Computed values

Within HSE06 hybrid DFT, trigonal yttrium oxysulfide is found to have a computed smallest direct gap of 4.41 eV.
Within HSE06 hybrid DFT, CaFeO(PO4) [C2/c] is found to have a computed smallest direct gap of 3.42 eV and a ρ_calc of 3.74 g/cm³.
Within r2SCANh, AgPS3 [C2/m] is found to have a computed smallest direct gap of 2.60 eV, a ρ_calc of 3.50 g/cm³ and an E_hull (compound itself excluded from the hull) of 4 meV per atom.
Within HSE06 hybrid DFT, ordered HfBr1.5Cl1.5 [Amm2] is found to have a computed smallest direct gap of 0.77 eV.
In experiments on MnTe (P63/mmc), the smallest direct gap is 1.3 eV (NiAs type, approximate). alpha-manganese telluride [P63/mmc] was studied in HSE06 hybrid DFT, where its computed smallest direct gap equals 2.17 eV.
Within HSEsol, LiCuS [F-43m] is found to have a computed smallest direct gap of 2.27 eV, a ρ_calc of 4.08 g/cm³ and an E_hull (compound itself excluded from the hull) of -16 meV per atom.
Li2SiO3 (lithium metasilicate) [Cmc21] was studied in r2SCAN meta-GGA, where its computed smallest direct gap equals 6.38 eV.
BiBr3 (bismuth bromide) [Cmc21] was studied in r2SCAN+D4, where its computed smallest direct gap equals 2.77 eV.
Within r2SCAN meta-GGA, Cs2SeF6 [Fm-3m] (non-spin-polarized) is found to have a computed smallest direct gap of 4.85 eV.
LiAg2PS4 [I222] was studied in HSE06 hybrid DFT, where its computed smallest direct gap equals 2.13 eV.
BaCr(BO3)(CO3) [R3c] was studied in DFT (PBE), where its computed smallest direct gap equals 1.83 eV.
When BiOI (P4/nmm) is measured, the smallest direct gap is 1.94 eV (298 K, optical absorption). BiOI [R-3m] was studied in HSE06 hybrid DFT, where its computed smallest direct gap equals 2.77 eV.
RbYSe2 [P63/mmc] was studied in HSE06 hybrid DFT, where its computed smallest direct gap equals 3.27 eV.
Within HSE06 hybrid DFT, Ba2CdAs2 [Cmc21] is found to have a computed smallest direct gap of 1.03 eV, a ρ_calc of 5.43 g/cm³ and an E_hull (compound itself excluded from the hull) of -76 meV per atom.
Within HSE06 hybrid DFT, AgPbSeF [P4/nmm] is found to have a computed smallest direct gap of 2.42 eV.
CsCuO2 [Cmcm] was studied in r2SCAN meta-GGA, where its computed smallest direct gap equals 1.64 eV.
Within HSEsol, KAg4I5 [P3m1] is found to have a computed smallest direct gap of 2.02 eV, a ρ_calc of 5.10 g/cm³ and an E_hull (compound itself excluded from the hull) of 35 meV per atom.
Experiment gives BaCuScS3 (Cmcm) a band gap of 2.06 eV (powder, diffuse reflection spectroscopy). Within HSEsol, BaCuScS3 [Cmcm] is found to have a computed smallest direct gap of 1.93 eV, a ρ_calc of 4.58 g/cm³ and an E_hull (compound itself excluded from the hull) of -65 meV per atom.
Within HSE06 hybrid DFT, Ca3CdO4 [Cmmm] is found to have a computed smallest direct gap of 4.48 eV.
Li2BO2F [Pmc21] was studied in HSE06 hybrid DFT, where its computed smallest direct gap equals 7.52 eV and its ρ_calc equals 2.18 g/cm³.
Cs2Mg(CO3)2 [R-3m] was studied in HSE06 hybrid DFT, where its computed smallest direct gap equals 6.03 eV.
Within HSEsol, NaAlPo2 [I4/mcm] is found to have a computed smallest direct gap of 1.48 eV, a ρ_calc of 6.40 g/cm³ and an E_hull (compound itself excluded from the hull) of -47 meV per atom.
trigonal hafnium molybdate [P-3m1] was studied in HSE06 hybrid DFT, where its computed smallest direct gap equals 4.96 eV, its ρ_calc equals 4.28 g/cm³ and its E_hull (compound itself excluded from the hull) equals -50 meV per atom.
Within r2SCANh, LiTlCl2 [I4/mcm] is found to have a computed smallest direct gap of 2.76 eV, a computed Eg (with SOC) of 2.52 eV, a ρ_calc of 4.86 g/cm³ and an E_hull (compound itself excluded from the hull) of 32 meV per atom.
Within HSE06 hybrid DFT, LuTeCl [P3m1] is found to have a computed smallest direct gap of 3.11 eV.
LuHfTaO6 [Cm] was studied in r2SCANh, where its computed smallest direct gap equals 4.99 eV, its ρ_calc equals 10.09 g/cm³ and its E_hull (compound itself excluded from the hull) equals 97 meV per atom.
Within HSE06 hybrid DFT, KN3 [P2/m] is found to have a computed smallest direct gap of 5.11 eV.
Sr2BN2H [R-3m] was studied in HSE06 hybrid DFT, where its computed smallest direct gap equals 4.06 eV.
Within HSE06 hybrid DFT, CaGa2As2 [R-3m] is found to have a computed smallest direct gap of 0.51 eV.
Th3O4TeSe [I4mm] was studied in HSE06 hybrid DFT, where its computed smallest direct gap equals 1.68 eV.
CsK2P [Fm-3m] was studied in r2SCAN+rVV10, where its computed smallest direct gap equals 1.81 eV.
Li3PS4 (lithium thiophosphate) [I-42m] was studied in HSE06 hybrid DFT, where its computed smallest direct gap equals 4.04 eV.